DFT results

monoclinic ordered In<sub>0.25</sub>Ga<sub>0.75</sub>Sb (No. 6)
functional: PBE
volume: 31.6 Å³/atom

tetragonal Co<sub>3</sub>Pt<sub>2</sub>Si<sub>10</sub> (No. 139), under biaxial strain of -1% in the (100) plane
functional: r²SCAN
density of electronic states g(E) within roughly 0.4 eV on either side of the Fermi level: 0.212 states/eV per atom
strain energy E<sub>s</sub>: 2.909 meV per atom
mean in-plane stress σ<sub>∥</sub> (positive = tensile): -3.300 GPa

orthorhombic cadmium metasilicate (CdSiO<sub>3</sub>) (No. 31), at 2 GPa
functional: PBE
volume: 12.7 Å³/atom
measured: CdSiO3 (P21/c) at ambient pressure: volume = 12.62 Å³/atom (293 K, diffraction)

TiWO5 (Pmn21), -1.6% biaxial strain in the (001) plane
functional: PBE
lattice parameter a: 3.741 angstrom
b-axis lattice constant: 3.877 angstrom
c lattice constant: 12.83 angstrom
density: 5.563 g/cm^3
average distance from each atom to its closest neighbor: 1.805 angstrom
minimum first-shell coordination distance d<sub>min</sub> of O: 1.699 angstrom

α-germanium monotelluride, +1.5% strain along [11-20], no Poisson relaxation
functional: LDA
strain energy E<sub>s</sub>: 1.948 meV per atom
uniaxial stress (tension positive): 1.585 GPa

Ba3HfSn2O9 (P4/mmm)
functional: PBEsol
calculated min. direct gap: 1.856 eV

tetragonal Fe<sub>2</sub>Pt<sub>3</sub>Ni<sub>3</sub> (No. 115)
functional: PBE
lattice parameter a: 3.728 angstrom
c lattice constant: 7.562 angstrom
density: 13.79 g/cm^3
average distance from each atom to its closest neighbor: 2.606 angstrom

rhombohedral Ge<sub>4</sub>SnSiN<sub>8</sub> (No. 160), under biaxial strain of -1% in the (0001) plane
functional: HSE06+D3(BJ)
calculated min. direct gap: 2.847 eV

ordered W<sub>0.5</sub>Mo<sub>0.5</sub>S<sub>2</sub>, sheet, lattice fixed to that of WMoSe<sub>4</sub>
functional: PBEsol
calculated min. direct gap: 1.409 eV

orthorhombic hafnium nitride bromide (HfNBr) (No. 59), at 8 GPa
functional: PBE+D3(BJ)
lattice parameter a: 3.487 angstrom
b-axis lattice constant: 4.059 angstrom
c lattice constant: 7.727 angstrom
density: 8.271 g/cm^3
average distance from each atom to its closest neighbor: 2.283 angstrom
minimum first-shell coordination distance d<sub>min</sub> of Hf: 2.093 angstrom
measured: HfNBr (Pmmn): a = 3.561, b = 4.117, c = 8.644 Å (diffraction, on the paper's own axes)

cubic dititanium carbide, biaxially strained by +1.6% in the (110) plane, cell otherwise fixed
functional: PW91
density of electronic states g(E) within roughly 0.4 eV on either side of the Fermi level: 0.541 states/eV per atom

hexagonal NbMoNi<sub>6</sub> (No. 187)
functional: SevenNet-0 (machine-learned potential)
volume: 12.1 Å³/atom

trigonal ordered Ga<sub>0.5</sub>Al<sub>0.5</sub>N (No. 156)
functional: PBE
compression modulus: 182 GPa

tetragonal Ti<sub>3</sub>Ta<sub>2</sub>Al<sub>11</sub> (No. 99), uniaxial strain ε = +1.2% along [100]
functional: PET-OMAD-S (machine-learned potential)
strain energy E<sub>s</sub>: 0.992 meV per atom
uniaxial stress (tension positive): 1.646 GPa

rhombohedral Li<sub>2</sub>TaAsO<sub>6</sub> (No. 148)
functional: PET-OMAD-S (machine-learned potential)
volume: 9.7 Å³/atom

trigonal ordered In<sub>0.5</sub>Al<sub>0.5</sub>N (No. 156)
functional: PBE
remark: doubtful
low-frequency dielectric constant: 11.3

tetragonal titanium orthosilicate (TiSiO<sub>4</sub>) (No. 113)
functional: PBE
formation energy from the elements: -2.76 eV/atom

lonsdaleite germanium, uniaxial strain ε = +2% along [11-20]
functional: GFN1-xTB (tight binding)
frequency of the lowest Γ-point optical mode (negative values denote imaginary frequencies): 49.22 cm^-1

tetragonal Ca<sub>2</sub>TlTaO<sub>6</sub> (No. 123)
functional: r²SCAN+D3(BJ)
formation energy from the elements: -2.41 eV/atom

monoclinic ordered In<sub>0.625</sub>Al<sub>0.375</sub>N (No. 12), C2/m ordering, 50% unlike pairs
functional: r²SCAN
lattice parameter a: 10.95 angstrom
b-axis lattice constant: 6.292 angstrom
c lattice constant: 5.431 angstrom
density: 7.214 g/cm^3
average distance from each atom to its closest neighbor: 2.163 angstrom
conventional unit-cell parameter β: 109.3 degrees

perovskite SrVO<sub>3</sub>, without spin polarization
functional: LAK
density of electronic states g(E) within roughly 0.4 eV on either side of the Fermi level: 0.354 states/eV per atom
total energy referenced to the ferromagnetically initialised calculation: 117.1 meV per V atom

BaYCu2O5 (P4/mmm), -2.25% biaxial strain in the (001) plane
functional: PBE
density of electronic states g(E) within roughly 0.2 eV on either side of the Fermi level: 0.512 states/eV per atom
mean in-plane stress σ<sub>∥</sub> (positive = tensile): -7.415 GPa

cubic platinum monosilicide (PtSi) (No. 221), at 12 GPa
functional: r²SCAN
density of electronic states g(E) within roughly 0.2 eV on either side of the Fermi level: 0.270 states/eV per atom
Fermi-surface average of v<sub>F</sub>: 11.47 10⁵ m/s
enthalpy relative to the Pnma phase: 501.1 meV per atom

AlB3P4 (P-6m2)
functional: LDA
formation energy from the elements: 0.43 eV/atom